With B3LYP, we obtain for C14 NbMn2 a spin moment of Nb of 0.07 μB and a spin moment of Mn of 3.73 μB. Calculations on TiAu2 (I4/mmm, #139) with r2SCAN yield a spin moment of Ti of 0.66 μB. In experiments on BeAl2O4 (Pnma), the bulk modulus is 242 GPa (olivine, single crystal, 300 K, isothermal, K' fixed at 4, natural sample, high-pressure X-ray diffraction). Calculations on BeAl2O4 (Pnma) with BEEF-vdW yield a bulk modulus of 214 GPa. Experiment gives Nd2Zr2O7 (Fd-3m) a Debye temperature of 514 K (pyrochlore, powder, calorimetric, heat capacity). Calculations on Nd2Zr2O7 (Fd-3m) with optB86b-vdW yield a longitudinal speed of sound of 6.77 km/s, a transverse speed of sound of 3.77 km/s and a Debye temperature of 520 K. Experiment gives ErPt2 (Fd-3m) a volume of 18.11 Å³/atom (diffraction). Calculations on ErPt2 Laves phase with BLYP yield a volume of 19.7 Å³ per atom. Experimentally, SbF3 (Ama2) has a volume of 16.76 Å³/atom (diffraction). Calculations on SbF3 (Ama2, #40) with PET-OMat (a learned potential that was trained on PBE), at its own relaxed structure and not DFT's yield a volume of 17.6 Å³ per atom. With B3LYP, we obtain for CsNbB2O6 (Pmn21, #31) a formation energy of -2.78 eV per atom. With r²SCAN-L, we obtain for cubic CsPbCl3 (Pm-3m, #221) a calculated band gap of 2.44 eV. As measured, KF (Fm-3m) has a highest zone-centre phonon of 185.8 cm⁻¹. With HSE06+D3, we obtain for rock-salt KF (remark: without LO-TO splitting) a highest zone-center phonon frequency of 202 cm⁻¹. In experiments on KCl (Fm-3m), the volume is 31.08 Å³/atom (298 K, diffraction). Calculations on sylvite (KCl) with PBE0 yield a volume of 31.9 Å³ per atom. In experiments on BaZrO3 (Pm-3m), the shear modulus is 103 GPa (cubic perovskite), the Young's modulus is 240.5 GPa (polycrystal, 96% dense, 298 K) and the Poisson's ratio is 0.237 (polycrystal, 96% dense, 298 K). Calculations on cubic perovskite BaZrO3 with r²SCAN+D4 yield an isotropic shear modulus of 102 GPa, an isotropic Young's modulus of 253 GPa, an isotropic Poisson's ratio of 0.244, an elastic constant C11 of 324 GPa, an elastic constant C12 of 85.7 GPa and an elastic constant C13 of 85.7 GPa. In experiments on IrSe2 (Pnma), the volume is 19.35 Å³/atom (diffraction). With OFR2, we obtain for IrSe2 (Pnma, #62) a volume of 19.5 Å³ per atom. Calculations on LuAg2 (I4/mmm, #139) with rev-vdW-DF2 yield a volume of 20.1 Å³ per atom. With HSEsol, we obtain for CeB4 (P4/mbm, #127) a net magnetic moment of 0.19 μB per atom. Experimentally, ZrAl3 (I4/mmm) has a formation enthalpy of -206 kJ/mol (at 298 K, by solution calorimetry). Calculations on D023 ZrAl3 (I4/mmm, #139) with rVV10 yield a formation energy of -0.48 eV per atom. With vdW-DF-cx, we obtain for TeCl4 (C2/c) a lattice constant a of 17.089 Å, a lattice constant b of 10.636 Å, a lattice constant c of 15.232 Å and a cell angle β of 116.65 degrees. With r²SCAN-L, we obtain for Pd2ZrGa (Fm-3m, #225) a formation energy of -0.68 eV per atom. In the lab, InBr3 (C2/m) shows a volume of 30.33 Å³/atom (diffraction). With PET-OMATPES (a learned potential that was trained on r²SCAN), at its own relaxed structure and not DFT's, we obtain for InBr3 (C2/m, #12) a volume of 33.0 Å³ per atom. As measured, NiPS3 (C2/m) has a = 5.815, b = 10.087, c = 6.627 Å (monoclinic layered, powder XRD, on the paper's own axes). With rVV10, we obtain for NiPS3 (C2/m, #12) a lattice constant a of 5.873 Å, a lattice constant b of 10.175 Å, a lattice constant c of 6.594 Å and a cell angle β of 106.93 degrees. Measurements on CuFe2O4 (inverse spinel, Fd-3m) find a saturation moment per atom of 0.186 μB. Calculations on inverse spinel CuFe2O4 (Imma, #74) with HSE06+D3 (remark: D3 may have made this false) yield a net magnetic moment of 0.14 μB per atom. With r²SCANh, we obtain for K3B6O10Cl (R3m, #160) (on the r2SCAN structure) a calculated band gap of 6.86 eV. With r2SCAN, we obtain for perovskite GdMnO3 a spin moment of Mn of 3.28 μB. With revPBE, we obtain for Li2EuGeS4 (I-42m, #121) a formation energy of -1.18 eV per atom. In the lab, VNi3 (I4/mmm) shows a = 3.54, c = 7.22 Å (diffraction). Calculations on D022 VNi3 (I4/mmm, #139) with r²SCAN0 yield a lattice constant a of 3.493 Å and a lattice constant c of 7.155 Å. With r²SCAN+D4, we obtain for K3Mo10O30 (C2/m) a lattice constant a of 18.263 Å, a lattice constant b of 7.521 Å, a lattice constant c of 9.910 Å and a cell angle β of 118.12 degrees. With PBE, we obtain for galenobismutite (PbBi2S4) (remark: it relaxed far from the starting structure) an isotropic shear modulus of 15.8 GPa, an isotropic Young's modulus of 40.5 GPa, an isotropic Poisson's ratio of 0.286, an elastic constant C11 of 43.1 GPa, an elastic constant C12 of 15.2 GPa and an elastic constant C13 of 7.2 GPa. With PBEsol, we obtain for A15 V3Ga a volume of 13.2 Å³ per atom. With rev-vdW-DF2, we obtain for URu2Si2 (I4/mmm) (remark: in its own antiferromagnetic order) a net magnetic moment of 0.00 μB per atom. Calculations on SrIn2As2 (P63/mmc, #194) with r2SCAN yield a cohesive energy of 3.27 eV per atom. Experiment gives CsI (Pm-3m) a bulk modulus of 11.9 GPa (CsCl structure, from equation-of-state fit, high-pressure X-ray diffraction). With r²SCANh, we obtain for CsCl-type CsI (Pm-3m, #221) a bulk modulus of 12 GPa. With LDA, we obtain for NaCaB5O6(OH)6·5H2O (P-1) a bulk modulus of 58 GPa. In experiments on Li2WO4 (R-3), a = 14.376, c = 9.616 Å (powder X-ray diffraction). Calculations on Li2WO4-I with vdW-DF3-opt2 yield a lattice constant a of 14.362 Å and a lattice constant c of 9.587 Å.